DFT results

Formula & Symmetry & Case & lab value & Functional & Remark & Result \\
\hline
copper(1 1 1) surface & - & 8.2 Å thick film & Cu (Fm-3m): mean surface energy 1.725 J/m² (crystal-vapour) & EAM (force field) & - & E$_{surf}$ 1.24 J m⁻² \\
orthorhombic GeS & Pnma & sheet, 1 layer & GeS (Pnma): electron affinity 4.11 eV (photoemission ionisation energy minus band gap) & DFT (LDA) & - & electron affinity 3.61 eV \\
LiBiBr$_{4}$ & #12 & - & - & HSE06@PBE & - & computed band gap 3.18 eV \\
SnSi3C4 & P-43m & neutral Sn-on-Si antisite, 64-atom cell, from the pure elements & - & vdW-DF2 & doubtful: it includes the strain energy of another functional's geometry & defect formation enthalpy ΔH$_{f}$ 3.68 eV \\
AlIn$_{2}$B$_{3}$N$_{6}$ & #8 & - & - & DFT-PBEsol & doubtful & hole effective mass (harmonic mean over directions) 0.564 m₀ \\
AlN & F-43m & S substituting for N, 1 in 27 & - & DFT-PBEsol & doubtful & total spin magnetic moment of the cell 0.332 μB; max. atomic spin moment m$_{s}$ 0.001 μB \\
Al3GaP4 & P-43m & - & - & revPBE & - & mixing energy relative to AlP and GaP in the F$\bar{4}$3m structure 1.504 meV/atom \\
LiCaN(0 1 0) surface & #62 & 5.4 Å thick film & - & TPSS & - & electron affinity 2.53 eV \\
TaNb2AsP2 & Cm & S substituting for P (site 3 of 4), 1 in 12 & - & DFT-PBE & - & substitution energy E$_{sub}$ -0.03 eV \\
GaBP$_{2}$ & #160 & +1.6% biaxial epitaxial strain on (0001), i.e. {111} referred to the cubic parent cell & - & DFT (LDA) & doubtful: the k-points may have missed a band edge, or a crossing of bands & computed width of the largest electronic gap close to E$_{F}$ 0.665 eV; computed energy gap between occupied and unoccupied states 0.665 eV \\
Hf$_{2}$TiCN$_{2}$ & #156 & B$_\text{C}$ defect, 1 out of 4 & - & DFT-r2SCAN & - & lattice parameter a 3.186 Å; c 7.718 Å; mean distance between the dopant and its 6 nearest neighbours 2.232 Å; change in cell volume per atom 0.985 % \\
ordered PtGe$_{0.5}$Si$_{0.5}$ & #14 & - & - & DFT-PBEsol & - & cell volume per atom 15.6 Å³/atom \\